HSE06 gives Ca3MoO6 (C2/m) a calculated direct band gap of 3.804 eV.
evGW0@r2SCAN predicts that InPS2Se2 (P1) has a calculated direct band gap of 3.362 eV.
HSE06@PBE predicts that Ca3WO6 (Fm-3m) has a calculated direct band gap of 4.639 eV.
SG4 gives Sc2GeO5 (C2/c) (-1% axial strain in the [010] direction) a calculated direct band gap of 4.309 eV.
MS2 gives Ba2AlSbO6 (Fm-3m) (using the Sr2AlSbO6 cell parameters) a calculated direct band gap of 2.734 eV.
B3LYP predicts that zinc-blende CdTe (F-43m) (+3% shear strain between [001] and [110]) has a calculated direct band gap of 1.688 eV. As measured, unstrained CdTe (F-43m) has a band gap of 1.44 eV (298 K).
TPSSh gives C14H12O8S4 (P-1) ((001)-plane biaxial strain: +2%) a calculated direct band gap of 1.701 eV.
r2SCAN gives ZnTiF6 (P-31c) a calculated direct band gap of 4.590 eV.
PBE0@PBE predicts that CdZnS2 (P3m1) (+2% biaxial strain parallel to (0001), zero out-of-plane strain) has a calculated direct band gap of 3.083 eV.
rVV10 gives C5H4O3 (P21/c) (at 4 gigapascals) a calculated direct band gap of 3.123 eV.
r2SCAN+D3(BJ) gives C2HgN2O2 (C2/m) a calculated direct band gap of 3.043 eV.
HSE03 gives Na3LiGa4C4 (P-6m2) a calculated direct band gap of 0.710 eV.
DD-RSH-CAM predicts that MgZnO2 (I-42d) (+1.5% biaxial strain in the (001) plane, other dimensions held) has a calculated direct band gap of 5.161 eV. Experiment gives MgZnO2 (alloy, P63mc) a band gap of 4.5 eV (film).
r2SCAN0 gives WAlO4 (C2/m) ((001)-plane biaxial strain: -1.2%) a calculated direct band gap of 3.381 eV.
DD-RSH-CAM predicts that NaScAg2Cl6 (R3) (at 6 gigapascals) has a calculated direct band gap of 6.136 eV.
rMS-RPBEl gives Cu3AgNb4O12 (P1) (at 2.5 gigapascals) a calculated direct band gap of 0.835 eV.
GW (G0W0 from HSE06) gives SiC2N4 (Pn-3m) ((111)-plane biaxial strain: +3.6%) (remark: doubtful: the step to a band edge, which was taken from another method's bands, may not hold here) a calculated direct band gap of 6.933 eV.
N12 predicts that PdSnF6 (R-3m) has a calculated direct band gap of 1.294 eV.
evGW0@PBEsol gives PdO2F2 (P-1) (at 0.5 GPa) a calculated direct band gap of 2.835 eV.
r2SCAN+rVV10 predicts that SnBrI (Pnma) (+1.5% biaxial strain parallel to (001), zero out-of-plane strain) has a calculated direct band gap of 2.671 eV.
DD-RSH-CAM gives C7H5Br2NO2 (P-1) (at 1 gigapascals) a calculated direct band gap of 5.105 eV.
AK13 gives BeMg2SeTe2 (Imm2) ((010)-plane biaxial strain: +2.4%) a calculated direct band gap of 3.285 eV.
PBEsol predicts that Co2WSi3 (P-4m2) ((001)-plane biaxial strain: +1.6%) has a calculated direct band gap of 0.394 eV.
HSE06 predicts that Cu2ZnSnS4 (Pmn21) ((010)-plane biaxial strain: +2.4%) has a calculated direct band gap of 1.308 eV, a strain energy of 8.718 meV per atom and a ⟨σ∥⟩ (tension positive) of 2.930 GPa.